Simulation summary

Calculations on neutral P_S in Li3PS4 in I-42m, no. 121 (32-atom cell) with DFT (PBE) yield a total spin magnetic moment of the cell of 1 Bohr magnetons and a largest local spin magnetic moment μ_spin of 0.807 Bohr magnetons. Calculations on the (001) surface plane of tetragonal scheelite BiVO4 (8.7 Å film) with DFT (PBE) yield a CBM depth below vacuum of 4.97 eV. With rev-vdW-DF2, we obtain for Hf2SSe3 in Pm, no. 6 a volume per atom of 24.2 Å^3/atom. Calculations on Cu in Fm-3m with DFT (PBE) yield a volume per atom of 12.0 Å^3/atom. Experimentally, it has a volume of 11.58 Å³/atom (diffraction).